Relaxed structures from a DFT study of Co on Al's site in AlN (P63mc)

They can include metastable forms and reference structures, such as a clean host or a free molecule. Learned potentials proposed many of the starting structures, and made any amorphous part.

A periodic cell (Al31CoN32, charge -2, atomic moments summing to 1.9 μB), relaxed in r2SCAN:
64
Lattice="7.7677 2.6908 -4.9791 -1.5535 8.0724 -4.9791 7.7677 2.6908 4.9791" pbc="T T T"
N 4.644 9.856 -8.059
N 7.765 9.851 -8.055
Al 6.203 8.964 -7.468
N 4.64 6.279 -5.567
N 7.752 6.4 -5.641
N 3.11 8.963 -5.57
N 6.195 8.981 -5.574
N 9.331 8.967 -5.571
N 10.872 11.637 -5.571
Al 9.284 7.143 -4.993
Al -0.015 7.204 -4.992
Al 3.089 7.174 -4.984
Al 6.225 7.156 -4.995
Al 7.766 9.846 -4.982
Al 4.646 9.86 -4.975
Al 10.868 9.86 -4.98
Al 12.428 12.59 -4.993
Co 7.762 4.477 -4.661
N 1.552 4.48 -3.091
N 4.64 4.478 -3.08
N 10.878 4.478 -3.076
N 3.099 7.169 -3.081
N 6.2 7.179 -3.079
N 9.312 7.178 -3.08
N 12.404 7.184 -3.093
N 7.757 9.847 -3.095
N 4.655 9.853 -3.091
N 10.862 9.862 -3.079
N 13.953 9.867 -3.093
N 7.758 4.478 -2.743
Al 3.09 3.579 -2.493
Al 6.193 3.576 -2.475
Al 9.325 3.574 -2.475
Al 1.546 6.261 -2.488
Al 4.658 6.269 -2.498
Al 7.759 6.285 -2.475
Al 10.865 6.274 -2.49
Al 3.109 8.968 -2.488
Al 6.205 8.971 -2.493
Al 9.307 8.966 -2.487
Al 12.419 8.964 -2.484
Al 10.86 11.656 -2.487
N 1.654 0.829 -0.664
N 13.859 6.216 -0.662
N 3.097 3.582 -0.596
N 6.165 3.567 -0.566
N 9.35 3.56 -0.566
N 4.652 6.273 -0.598
N 7.752 6.314 -0.566
N 10.845 6.273 -0.596
N 6.204 8.965 -0.595
N 9.318 8.953 -0.592
Al 7.757 4.479 -0.078
Al 3.067 1.777 -0.013
Al 4.635 4.478 0.002
Al 10.88 4.48 -0.003
Al 6.199 7.184 0.001
Al 9.309 7.175 0.003
Al 12.441 7.159 -0.016
N 7.756 4.481 1.838
N 10.876 4.487 1.884
Al 6.217 3.594 2.493
Al 9.297 3.59 2.49
Al 7.754 6.257 2.493

A periodic cell (Al31CoN32, charge +2), relaxed in HSE06:
64
Lattice="7.7677 2.6908 -4.9791 -1.5535 8.0724 -4.9791 7.7677 2.6908 4.9791" pbc="T T T"
N 4.658 9.854 -8.043
N 7.762 9.858 -8.048
Al 6.215 8.956 -7.449
N 4.646 6.286 -5.561
N 6.219 8.948 -5.553
N 3.084 8.974 -5.557
N 9.307 8.954 -5.558
N 10.88 11.679 -5.558
N 7.77 6.184 -5.532
Co 7.766 4.485 -4.975
Al 3.09 7.184 -4.961
Al 4.659 9.862 -4.979
Al 7.763 9.863 -4.971
Al 10.873 9.867 -4.968
Al 4.631 4.529 -4.944
Al 6.16 7.178 -4.944
Al 9.374 7.184 -4.941
Al 12.446 12.506 -4.941
N 7.766 4.485 -3.18
N 1.542 4.479 -3.07
N 4.653 4.489 -3.069
N 10.878 4.493 -3.069
N 3.102 7.178 -3.063
N 6.206 7.179 -3.069
N 9.33 7.183 -3.064
N 12.439 7.172 -3.065
N 4.66 9.878 -3.07
N 7.762 9.879 -3.062
N 10.872 9.867 -3.073
N 13.99 9.858 -3.065
Al 3.099 3.587 -2.483
Al 6.166 3.559 -2.494
Al 9.37 3.559 -2.492
Al 1.556 6.271 -2.48
Al 4.651 6.283 -2.466
Al 7.768 6.334 -2.494
Al 10.886 6.284 -2.47
Al 3.114 8.97 -2.48
Al 6.21 8.976 -2.483
Al 9.322 8.985 -2.48
Al 12.423 8.972 -2.487
Al 10.861 11.65 -2.479
N 1.467 0.946 -0.553
N 3.117 3.594 -0.582
N 6.227 3.587 -0.61
N 9.319 3.588 -0.607
N 4.658 6.279 -0.574
N 7.774 6.266 -0.61
N 10.895 6.283 -0.574
N 14.064 6.323 -0.552
N 6.212 8.957 -0.582
N 9.305 8.985 -0.578
Al 3.135 1.838 0.035
Al 4.673 4.493 0.003
Al 7.772 4.481 -0.017
Al 10.874 4.489 0.008
Al 6.213 7.159 0.003
Al 9.324 7.178 0
Al 7.743 9.819 0.035
N 7.766 4.485 1.875
N 10.861 4.482 1.917
Al 6.23 3.597 2.439
Al 9.302 3.598 2.44
Al 7.767 6.259 2.439

A periodic cell (Al31CoN32, charge -4), relaxed in DD-RSH-CAM with forces of up to 0.12 eV/Å left:
64
Lattice="7.7677 2.6908 -4.9791 -1.5535 8.0724 -4.9791 7.7677 2.6908 4.9791" pbc="T T T"
N 4.618 9.845 -8.006
N 7.799 9.784 -7.967
Al 6.199 8.966 -7.454
Al 3.049 8.979 -7.423
N 7.706 6.432 -5.668
N 4.609 6.297 -5.559
N 6.167 8.981 -5.571
N 9.365 8.917 -5.536
N 3.08 8.984 -5.526
N 10.933 11.632 -5.535
Al 3.045 7.2 -4.965
Al 6.205 7.163 -5.002
Al 7.78 9.82 -5.045
Al 4.62 9.858 -4.965
Al 10.87 9.858 -4.954
Al 9.269 7.019 -4.944
Al -0.128 7.306 -4.93
Al 12.53 12.665 -4.943
Co 8.035 4.318 -4.728
N 7.747 9.819 -3.172
N 1.559 4.461 -3.086
N 4.64 4.486 -3.094
N 3.108 7.164 -3.057
N 6.193 7.176 -3.094
N 12.39 7.204 -3.095
N 4.675 9.857 -3.087
N 13.928 9.869 -3.095
N 10.953 4.482 -2.987
N 9.309 7.206 -3.028
N 10.844 9.873 -3.049
Al 9.276 3.603 -2.597
N 7.678 4.526 -2.611
Al 3.099 3.568 -2.511
Al 6.178 3.571 -2.458
Al 4.664 6.266 -2.492
Al 7.754 6.302 -2.458
Al 10.86 6.277 -2.475
Al 6.217 8.969 -2.511
Al 12.398 8.976 -2.472
Al 1.57 6.225 -2.44
Al 3.152 8.966 -2.439
Al 9.275 8.998 -2.444
N 1.827 0.728 -0.898
N 13.807 6.238 -0.689
N 9.37 3.549 -0.593
N 3.128 3.601 -0.634
N 4.657 6.269 -0.591
N 10.831 6.297 -0.591
N 6.204 8.927 -0.635
N 6.142 3.555 -0.544
N 7.75 6.341 -0.544
N 9.285 8.968 -0.547
Al 7.76 4.478 -0.172
Al 10.912 4.48 -0.066
Al 2.921 1.821 0.049
Al 4.631 4.476 0.004
Al 6.196 7.188 0.004
Al 9.298 7.199 0.014
Al 12.425 7.173 -0.023
N 7.748 4.485 1.785
N 10.896 4.509 1.807
Al 9.322 3.576 2.341
Al 6.214 3.603 2.482
Al 7.745 6.255 2.483

A periodic cell (Al31CoN32, charge +1, net moment 5 μB), relaxed in HSE06:
64
Lattice="7.7677 2.6908 -4.9791 -1.5535 8.0724 -4.9791 7.7677 2.6908 4.9791" pbc="T T T"
N 7.764 9.864 -8.051
N 4.657 9.862 -8.049
Al 3.1 8.962 -7.461
Al 6.213 8.963 -7.459
N 4.657 6.282 -5.561
N 7.768 6.282 -5.562
N 3.103 8.969 -5.561
N 6.213 8.968 -5.56
N 9.32 8.967 -5.562
N 10.876 11.665 -5.561
Al 4.635 4.506 -4.96
Co 7.765 4.485 -4.966
Al 3.098 7.178 -4.969
Al 6.187 7.186 -4.962
Al 9.346 7.187 -4.96
Al 4.659 9.866 -4.975
Al 7.767 9.862 -4.973
Al 10.876 9.867 -4.972
Al 12.434 12.527 -4.96
N 1.549 4.483 -3.072
N 4.655 4.486 -3.07
N 7.765 4.486 -3.069
N 10.873 4.488 -3.07
N 3.103 7.178 -3.071
N 6.209 7.179 -3.071
N 9.323 7.177 -3.069
N 12.432 7.175 -3.069
N 4.658 9.87 -3.072
N 7.765 9.87 -3.071
N 10.875 9.865 -3.073
N 13.983 9.863 -3.071
Al 3.1 3.586 -2.483
Al 6.184 3.571 -2.478
Al 9.347 3.57 -2.477
Al 1.555 6.275 -2.483
Al 4.654 6.282 -2.479
Al 7.766 6.313 -2.477
Al 10.88 6.281 -2.478
Al 3.11 8.969 -2.483
Al 6.212 8.976 -2.483
Al 9.322 8.977 -2.483
Al 12.427 8.969 -2.484
N 1.551 0.899 -0.583
N 3.109 3.591 -0.582
N 6.216 3.587 -0.588
N 9.322 3.586 -0.586
N 4.66 6.276 -0.582
N 7.77 6.276 -0.587
N 10.876 6.277 -0.58
N 13.979 6.278 -0.583
N 6.213 8.962 -0.584
N 9.315 8.973 -0.582
Al 3.129 1.813 0.018
Al 4.663 4.488 0.007
Al 7.769 4.484 -0.006
Al 10.876 4.485 0.008
Al 6.21 7.168 0.006
Al 9.322 7.178 0.005
Al 7.758 9.838 0.017
N 7.767 4.486 1.897
N 10.869 4.484 1.911
Al 6.219 3.59 2.458
Al 9.316 3.589 2.46
Al 7.767 6.275 2.462

A periodic cell (Al31CoN32, charge +2, net moment 4 μB), relaxed in DD-RSH-CAM with forces of up to 0.15 eV/Å left:
64
Lattice="7.7677 2.6908 -4.9791 -1.5535 8.0724 -4.9791 7.7677 2.6908 4.9791" pbc="T T T"
N 7.767 9.862 -8.05
N 4.656 9.859 -8.048
Al 6.215 8.964 -7.459
N 4.654 6.283 -5.565
N 3.099 8.968 -5.563
N 6.215 8.96 -5.561
N 9.316 8.961 -5.566
N 10.878 11.668 -5.565
N 7.766 6.269 -5.55
Al 4.624 4.519 -4.957
Co 7.77 4.482 -4.964
Al 3.097 7.179 -4.967
Al 6.167 7.189 -4.956
Al 9.365 7.192 -4.952
Al 4.658 9.855 -4.979
Al 7.766 9.852 -4.974
Al 10.873 9.866 -4.972
Al 12.436 12.51 -4.953
N 1.546 4.479 -3.071
N 4.65 4.486 -3.072
N 10.877 4.487 -3.072
N 3.104 7.178 -3.07
N 6.206 7.183 -3.071
N 9.325 7.181 -3.067
N 12.432 7.174 -3.071
N 4.66 9.874 -3.072
N 7.766 9.872 -3.067
N 10.873 9.868 -3.077
N 13.984 9.863 -3.069
N 7.766 4.485 -3.047
Al 6.14 3.546 -2.475
Al 9.389 3.548 -2.471
Al 3.096 3.585 -2.486
Al 1.56 6.272 -2.487
Al 4.651 6.283 -2.475
Al 10.881 6.28 -2.48
Al 7.766 6.363 -2.476
Al 3.114 8.967 -2.485
Al 6.21 8.98 -2.486
Al 9.33 8.982 -2.484
Al 12.421 8.972 -2.49
Al 10.866 11.646 -2.482
N 1.537 0.906 -0.563
N 3.109 3.588 -0.586
N 6.221 3.589 -0.589
N 9.323 3.585 -0.586
N 4.659 6.279 -0.581
N 7.77 6.272 -0.59
N 10.882 6.28 -0.582
N 13.988 6.284 -0.57
N 6.215 8.965 -0.586
N 9.315 8.975 -0.585
Al 3.139 1.82 0.021
Al 4.656 4.496 0.002
Al 7.773 4.482 -0.007
Al 10.884 4.492 0.005
Al 6.201 7.172 0.002
Al 9.331 7.182 0.001
Al 7.76 9.825 0.021
N 7.765 4.485 1.901
N 10.868 4.482 1.912
Al 6.211 3.588 2.442
Al 9.32 3.588 2.447
Al 7.765 6.279 2.442
